Simulation summary

Calculations on the cadmium zinc selenide Cd6ZnSe7 (R3m, rhombohedral) with PET-OMat-S (machine-learned potential) yield a formation energy per atom of -0.6 eV per atom.
Calculations on ScCuOSe (P4/nmm, tetragonal) with r2SCAN yield a formation energy per atom of -2.0 eV per atom.
Calculations on BaLaN4 (C2) with r2SCAN+SOC yield a formation energy per atom of -0.8 eV per atom.
Calculations on Sc6Cu4AlIn (I4/mmm) with mBEEF (remark: doubtful: it includes the strain energy of another functional's geometry) yield a formation energy per atom of -0.4 eV per atom.
With HSE06, we obtain for the hafnium tantalum titanium nitride Hf2TaTi3N6 (R32, rhombohedral) (remark: doubtful: it includes the strain energy of another functional's geometry) a formation energy per atom of -1.6 eV per atom.
With SOGGA, we obtain for CuAgIn4Sn4 intermetallic (Amm2, orthorhombic) a formation energy per atom of 0.0 eV per atom.
Calculations on Ga3AlBAs5 (R3m, rhombohedral) with r2SCAN yield a formation energy per atom of -0.3 eV per atom.
With HSE06, we obtain for Y4N2S2Se (C2/m) a formation energy per atom of -2.1 eV per atom.
Calculations on MgAlAsO (Pca21, orthorhombic) with optPBE-vdW yield a formation energy per atom of -1.6 eV per atom.
Calculations on BaCa3Al8 intermetallic (P3m1, trigonal) with SCAN (remark: doubtful: it includes the strain energy of another functional's geometry) yield a formation energy per atom of -0.3 eV per atom.
With MACE-MPA-0 (machine-learned potential), we obtain for PMCA copper zinc tin sulphide a formation energy per atom of -0.5 eV per atom. When Cu2ZnSnS4 (I-4) is measured, the formation enthalpy is -467.6 kJ/mol.
With SevenNet-l3i5 (machine-learned potential), we obtain for VNiC (P-62m) (remark: doubtful: it relaxed to a cell whose proportions differ from the given one's by over 8%) a formation energy per atom of -0.1 eV per atom.
Calculations on Al2SiTe (I-42d, tetragonal) with r2SCAN yield a formation energy per atom of -0.2 eV per atom.
With r2SCAN, we obtain for the lanthanum copper arsenide LaCuAs (P-6m2, hexagonal) a formation energy per atom of -1.1 eV per atom.
With HSE06, we obtain for MgCdSc8Zr2 intermetallic (I4/mmm, tetragonal) a formation energy per atom of 0.0 eV per atom.
With rVV10, we obtain for MnZnSe2 (P-4m2) a formation energy per atom of -0.4 eV per atom.
Calculations on the cesium lanthanum telluride CsLaTe2 (P63/mmc, hexagonal) with r2SCAN yield a formation energy per atom of -1.8 eV per atom.
Calculations on Mg4Rh3Ir intermetallic (R-3m, rhombohedral) with BEEF-vdW yield a formation energy per atom of -0.4 eV per atom.
Calculations on In6PAs5 (P3m1) with LDA (remark: doubtful: it includes the strain energy of another functional's geometry) yield a formation energy per atom of -0.2 eV per atom.
Calculations on lithium tetrathiophosphate (P-43m, cubic) with revTPSS yield a formation energy per atom of -1.0 eV per atom.
Calculations on the titanium vanadium carbide TiVC2 (P-6m2, hexagonal) with PET-OMAD-S (machine-learned potential) yield a formation energy per atom of -0.5 eV per atom.
Calculations on the iron gallium carbide Fe2GaC (C2/m, monoclinic) with r2SCAN (remark: not the ground state) yield a formation energy per atom of 0.1 eV per atom.
Calculations on Ga4PAsSb2 (R3m, rhombohedral) with optB88-vdW (remark: doubtful: it includes the strain energy of another functional's geometry) yield a formation energy per atom of -0.2 eV per atom.
With r2SCAN, we obtain for Pd3TeS3Se2 (Cm, monoclinic) a formation energy per atom of -0.3 eV per atom.
Calculations on Rb5NaO2Te (P4/mmm) with HSE06 yield a formation energy per atom of -1.0 eV per atom.
With HSE06, we obtain for the tantalum vanadium carbide TaVC (P31m, trigonal) a formation energy per atom of -0.6 eV per atom.
With BEEF-vdW, we obtain for CoGaAl2 (Cmcm) a formation energy per atom of -0.3 eV per atom.
With PET-OMat-S+D3(BJ) (machine-learned potential), we obtain for In2Te5(I) (Cc) a formation energy per atom of -0.2 eV per atom. Experiment gives In2Te5 (phase not stated) a formation enthalpy of -175.3 kJ/mol (298.15 K).
Calculations on Ti2PtAl3 intermetallic (Cmmm, orthorhombic) with r2SCAN yield a formation energy per atom of -0.7 eV per atom.
Calculations on SrCaMgPSb (Cmc21, orthorhombic) with LDA yield a formation energy per atom of -1.1 eV per atom.
Calculations on BaAgAl2Si (Imm2) with LDA (remark: doubtful: it includes the strain energy of another functional's geometry) yield a formation energy per atom of -0.3 eV per atom.
Calculations on In3Al2P4Sb (R3m) with r2SCAN yield a formation energy per atom of -0.4 eV per atom.